Calculated properties

According to SevenNet-l3i5 (machine-learned potential), CsRbBr2Cl4 (space group R-3m) (1 + 1 superlattice) has an energy of formation of -1.13 eV/atom.
According to PET-MAD-S 1.6 (machine-learned potential), ZnAuLa$_{2}$SiGe (space group No. 156) ((2,2) superlattice) has an energy of formation of -0.85 eV/atom.
At the DFT-PBEsol level, HfZr2Pt3 (space group Immm) shows an energy of formation of -1.06 eV/atom.
According to DFT (r2SCAN), BiInAu$_{3}$Sb (space group No. 65) ((1,1) superlattice) has an energy of formation of -0.07 eV/atom.
According to DFT (LDA), PbSi5 (space group P21/m) (remark: doubtful: it includes the strain energy of another functional's geometry) has an energy of formation of 0.20 eV/atom.
According to PET-OMat-S (machine-learned potential), Sn$_{2}$Ti$_{4}$CP (space group No. 187) ((2,2) superlattice) has an energy of formation of -0.75 eV/atom.
At the RPA@r2SCAN level, cubic calcium metagermanate perovskite shows an energy of formation of -2.46 eV/atom. Measurements on CaGeO3 (P-1) find a formation enthalpy of -1280 kJ/mol (298 K, thermochemical tables).
According to SevenNet-0 (machine-learned potential), Ti6WIr5 (space group Cmmm) (remark: doubtful: it relaxed to a cell whose proportions differ from the given one's by over 8%) has an energy of formation of -0.80 eV/atom.
At the DFT (r2SCAN) level, ordered Hf$_{0.5}$Zr$_{0.5}$In$_{3}$ (space group No. 129) ((2,2) superlattice) shows an energy of formation of -0.24 eV/atom.
At the SevenNet-l3i5+D3(BJ) (machine-learned potential) level, cadmium silicon diphosphide (space group No. 122) shows an energy of formation of -0.20 eV/atom. Experimentally, it has a formation enthalpy of -108.8 kJ/mol.
According to DFT-PBEsol, Cr2B (space group I4/mcm) has an energy of formation of -0.42 eV/atom.
At the DFT-PBEsol level, Ag$_{2}$CaSrAsP (space group No. 156) ((1,1) superlattice) shows an energy of formation of -0.77 eV/atom.
At the hybrid DFT (HSE06) level, Ag$_{2}$B (space group No. 194) (remark: doubtful: it includes the strain energy of another functional's geometry) shows an energy of formation of 0.86 eV/atom.
According to SevenNet-0 (machine-learned potential), GaInFe$_{2}$Ru$_{2}$Cr$_{2}$ (space group No. 115) ((1,1) superlattice) has an energy of formation of -0.02 eV/atom.
At the DFT-PBEsol level, 2H-copper(I) gallium oxide (space group No. 194) shows an energy of formation of -1.38 eV/atom.
At the MACE-MPA-0 (machine-learned potential) level, CuLuSi (space group No. 194) shows an energy of formation of -0.66 eV/atom.
According to DFT-PBEsol, Ni$_{3}$CoSe$_{2}$S$_{2}$ (space group No. 35) ((1,1) superlattice) has an energy of formation of -0.36 eV/atom.
According to DFT (LDA), Ni$_{2}$ZrHfSi$_{4}$ (space group No. 99) (remark: doubtful: it includes the strain energy of another functional's geometry) has an energy of formation of -0.73 eV/atom.
According to DFT-PBEsol, HgCdSeS (space group No. 156) ((3,3) superlattice) has an energy of formation of -0.28 eV/atom.
At the AM05 level, ZnRhIrTi (space group No. 216) (remark: doubtful: it includes the strain energy of another functional's geometry) shows an energy of formation of -0.72 eV/atom.
According to DFT-PBEsol, Cu$_{2}$RbCsSSe (space group No. 8) ((2,2) superlattice) has an energy of formation of -0.71 eV/atom.
At the SevenNet-l3i5 (machine-learned potential) level, Pt2NiGa (space group I4/mmm) shows an energy of formation of -0.46 eV/atom.
At the DFT (r2SCAN) level, CsRbKCu3AsP (space group R3m) (2 + 2 superlattice) shows an energy of formation of -0.35 eV/atom.
According to DFT (r2SCAN), Hf3Zr3Pt4Ni2 (space group Pm) (1 + 1 superlattice) has an energy of formation of -0.95 eV/atom.
According to DFT (r2SCAN), RuNiSrSiGe (space group No. 115) ((2,2) superlattice) has an energy of formation of -0.60 eV/atom.
At the PET-MAD-S 1.6 (machine-learned potential) level, Pb3SeSI2 (space group P2/m) (2 + 2 superlattice) shows an energy of formation of -0.79 eV/atom.
At the SevenNet-l3i5 (machine-learned potential) level, Mg4Y6AlZn (space group P2/c) (2 + 2 superlattice) shows an energy of formation of -0.21 eV/atom.
According to DFT (LDA), SnPd$_{5}$ (space group No. 65) has an energy of formation of -0.36 eV/atom.
According to MACE-MPA-0 (machine-learned potential), SnAuCu (space group No. 139) has an energy of formation of -0.09 eV/atom.
According to optB88-vdW, PtZn3 (space group I4/mmm) has an energy of formation of -0.51 eV/atom.
At the SevenNet-0+D3(BJ) (machine-learned potential) level, NbSeSH (space group P3m1) (3 + 3 superlattice) shows an energy of formation of -0.81 eV/atom.
At the DFT-PBEsol level, Ga$_{3}$AgAsPSe$_{2}$ (space group No. 6) ((2,2) superlattice) shows an energy of formation of -0.36 eV/atom.